First-principles data

Compound & Space group & Case & Theory & Remark & Result & measured \\
\hline
Ga3PAs2 & I-4m2 & (100) surface, 5.9 Å film & PBEsol+D3 & doubtful: the gap is so narrow that the bands may be crossed or inverted & theoretical minimum direct band gap 0.801 eV & - \\
Li2BrCl & P4/mmm & - & PBEsol & doubtful & total (electronic + ionic) dielectric constant 19 & - \\
MoS$_{3}$Se$_{3}$W$_{2}$ & Cm, no. 8 & free-standing 2D crystal, layer number N = 1 & PBE+D3(BJ) & doubtful & VBM depth below vacuum 5.3 eV & - \\
caesium hexachlorogermanate(111) surface & Fm-3m, no. 225 & thickness t = 17.1 Å & HSE06@PBE & - & CBM depth below vacuum 4.0 eV & - \\
GaSb$_{3}$Se$_{4}$Te$_{2}$ & - & free-standing 2D crystal & PBE & - & unit-cell edge length a 4.123 Å; unit-cell parameter b 6.667 Å; out-of-plane distance between the outermost atoms 8.118 Å & - \\
IrIn2 & Fddd & - & PBE & - & V/N 21 Å³ per atom & - \\
AlBNP & P-6m2, no. 187 & B$_{Al}^{0}$, 48-atom host supercell, chemical potentials taken from the elemental phases & RPBE & doubtful: it includes the strain energy of another functional's geometry & E$_{form}$ 0.7 eV & - \\
GeHfO$_{4}$ & F-43m, no. 216 & Ga$_{Hf}$, sublattice concentration 1/4 & PBE & doubtful: it includes the strain energy of another functional's geometry & energy of substitution 7.4 eV & - \\
BiSSb$_{3}$SeTe$_{4}$ & Cm, no. 8 & - & PBE+D3(BJ) & - & V/N 30 Å³ per atom & - \\
HfSTe & - & vanadium replacing Hf in a sheet, +2% in-plane biaxial strain, 25% V doping & PBE & doubtful: the moment doesn't fit the electron count, so bands are partly filled on this k-mesh & total spin magnetic moment of the cell 1.25 μB; largest single-site spin moment (m$_{max}$) 1.491 μB & - \\
aluminium arsenide & I-4m2, no. 119 & Ge$_{As}$, doped at 1 in 27, biaxially strained by -1% in the (001) plane & PBEsol & doubtful & total spin magnetic moment of the cell 0.497 μB; largest single-site spin moment (m$_{max}$) 0.042 μB & - \\
common salt & - & thin film exposing the (110) face, ~8 Å thick, outermost Na replaced by Li & PBE+rVV10L & - & theoretical minimum direct band gap 4.456 eV & - \\
epsilon-Ti2N & P42/mnm & - & r2SCAN & - & E$_{form}$ -1.5 eV per atom & formation enthalpy -397.4 kJ/mol, or -1.373 eV/atom (handbook value quoted as experimental) \\
ordered InP$_{0.5}$As$_{0.5}$ & R-3m, no. 166 & - & PBE & doubtful: it includes the strain energy of another functional's geometry & E$_{form}$ 0.0 eV per atom & - \\
copper indium ditelluride & P-4m2, no. 115 & free-standing 2D crystal, 3-layer & PBE+D3(BJ) & - & energy of cleavage 0.5 J/m² & - \\
As$_{2}$CaPd$_{2}$(100) surface & I4/mmm, no. 139 & thickness t = 8.6 Å & LDA & doubtful: it includes the strain energy of another functional's geometry & surface energy 1.0 J/m² & - \\
chromic anhydride & Ama2, no. 40 & N$_{O}$ (site 2 of 3), 16.7% N-doped & r2SCAN+rVV10 & - & total spin magnetic moment of the cell 1 μB; largest single-site spin moment (m$_{max}$) 0.563 μB & - \\
TiCoBi & F-43m & (110) surface, 6.3 Å film & r2SCAN & - & VBM depth below vacuum 4.2 eV & - \\
As$_{2}$BaZn$_{2}$ & - & thin film exposing the (101) face, approximately 8 Å thick, indexed in the ordered unit cell, with P on the outermost As sites & PBEsol & - & mean nearest-neighbour distance 2.573 Å; out-of-plane distance between the outermost atoms 6.448 Å; nearest-neighbour separation between a substitutional atom and the host film 2.340 Å & - \\
CdMg$_{3}$O$_{6}$Zn$_{2}$ & P1, no. 1 & - & HSE06@PBE & - & theoretical maximum bandgap in the neighbourhood of the Fermi energy 3.159 eV; theoretical ε(lowest unoccupied) − ε(highest occupied) 3.159 eV & - \\
Co$_{3}$Fe(001) surface & C2/c, no. 15 & thickness t = 8.1 Å & PBEsol & - & E$_{vac}$ − E$_{F}$ 5.2 eV & - \\
MoW$_{6}$ & C2/m, no. 12 & - & PET-MAD-S 1.6 (machine-learned potential) & without LO-TO splitting & top zone-centre optical mode 214 cm^-1 & - \\
CO$_{8}$Si$_{3}$ & P-4, no. 81 & - & PBEsol & - & V/N 12 Å³ per atom & - \\
cadmium(II) sulfide & R3m, no. 160 & N$_{S}$ (site 3 of 7), 14.3% N-doped & LDA & doubtful: the moment doesn't fit the electron count, so bands are partly filled on this k-mesh & total spin magnetic moment of the cell 0.633 μB; largest single-site spin moment (m$_{max}$) 0.488 μB & - \\
NaN3 & C2/m & (100) surface, 17.7 Å film & PBEsol & - & VBM depth below vacuum 5.5 eV & - \\
PTeTh & P4/nmm, no. 129 & - & PBEsol & - & density of states within about 0.4 eV of the Fermi energy 0.266 states/eV per atom & - \\
AsBaFe$_{2}$P(100) surface & I4mm, no. 107 & thickness t = 7.7 Å & PBEsol & doubtful & E$_{vac}$ − E$_{F}$ 3.8 eV & - \\
blue gold (AuIn$_{2}$) & - & Ag$_{Au}$, 12.5% Ag-doped & PW91 & - & density of states within about 0.4 eV of the Fermi energy 0.321 states/eV per atom & - \\
C$_{4}$HfNbTa$_{2}$ & Cmmm, no. 65 & V$_{Hf}^{0}$, 32-atom supercell & r2SCAN & - & density of states within about 0.4 eV of the Fermi energy 0.254 states/eV per atom & - \\
β-indium(II) selenide & - & free-standing 2D crystal, layer number N = 1 & HSE06@PBE & - & theoretical minimum direct band gap 2.374 eV & bulk InSe (P63/mmc): band gap 1.34 eV (single crystal, 17 K, optical absorption edge) \\
SeTe$_{2}$Zn$_{3}$ & I-4m2, no. 119 & - & HSE06@PBE & - & theoretical maximum bandgap in the neighbourhood of the Fermi energy 1.981 eV; theoretical ε(lowest unoccupied) − ε(highest occupied) 1.981 eV & - \\
TaNbN2 & P-6m2 & (11-20) surface, 7.4 Å film & r2SCAN+SOC & doubtful: it includes the strain energy of another functional's geometry & surface energy 2.8 J/m² & - \\